DFT results

Crystal & Symmetry & Case & experiment & Method & Remark & Result \\
\hline
NiS & R-3m & - & NiS (R3m): volume = 13.96 Å³/atom (diffraction) & rVV10 & - & volume per atom 16.5 Å³ per atom \\
CoPb2 & I4/mcm & in the CoSn2 lattice & - & r2SCAN & - & computed band gap Eg 0.00 eV \\
SiTeS4 & P2/m & - & - & rev-vdW-DF2 & - & ΔHf -0.29 eV per atom \\
BaSn3O4 & P-62c & - & - & MACE-MPA-0 (machine-learned potential) & - & frequency of the lowest Γ-point optical mode (negative values denote imaginary frequencies) 50.79 cm⁻¹ \\
HfZrTiMnAl3 & P3m1 & - & - & mBEEF & doubtful & total magnetic moment per atom 0.30 μB/atom \\
chalcopyrite Ga0.5Al0.5N & - & under biaxial strain of +2.4% in the (100) plane & Ga0.5Al0.5N (alloy, P63mc): electron mobility = 74 cm²/(V s) (film, 4.4e+18 carriers per cm³, n-type, Si-In co-doped); Ga0.5Al0.5N (alloy, wurtzite, P63mc): hole mobility = 2.7 cm²/(V s) (film, 2.2e+17 carriers per cm³, p-type, Mg-doped, on AlN/sapphire template) & PBEsol on HSE06 bands with spin–orbit coupling & - & directionally averaged electron mobility at 300 K 1042 cm²/(V s); mean electron mobility in the plane of strain at 300 K 1032 cm²/(V s); electron mobility perpendicular to the strained plane at 300 K 1060 cm²/(V s); μh (300 K, directional average) 81.93 cm²/(V s); out-of-plane hole mobility at 300 K (normal to the strain plane) 119.2 cm²/(V s) \\
Ba4SrAu2S8 & I4/mmm & - & - & Hartree-Fock & doubtful & computed band gap Eg 6.53 eV \\
Zr2N2S & P-3m1 & -2.4% uniaxial strain along [0001] & - & M06-2X & - & computed smallest direct gap 5.162 eV \\
CaOsRuO6 & P312 & in the SrOsRuO6 lattice & - & TASK & doubtful & total magnetic moment per atom 0.00 μB/atom \\
rock-salt SrO & - & under 12 GPa & - & LDA (VWN) & doubtful & hole effective mass mh* harmonically averaged over directions 0.940 m_e \\
RbTlPdF3Br & Pm & - & - & PBEsol & - & compression modulus 20 GPa \\
BaSbAsO6 & P312 & under 8 GPa & - & r2SCAN & - & computed smallest direct gap 4.411 eV \\
La3YS4 & Cmmm & - & - & PET-OMAD-S (machine-learned potential) & - & frequency of the lowest Γ-point optical mode (negative values denote imaginary frequencies) 74.59 cm⁻¹ \\
PtAu5 & Cmmm & - & - & rMS-RPBEl & - & volume per atom 16.7 Å³ per atom \\
ε1-Cu3Ge & - & uniaxial ε_[001] = -1.5%, ε⊥ = 0 & - & r2SCAN & - & frequency of the lowest Γ-point optical mode (negative values denote imaginary frequencies) 110.3 cm⁻¹ \\
CrSnO4 & P2_13 & - & - & r2SCAN & - & volume per atom 14.5 Å³ per atom \\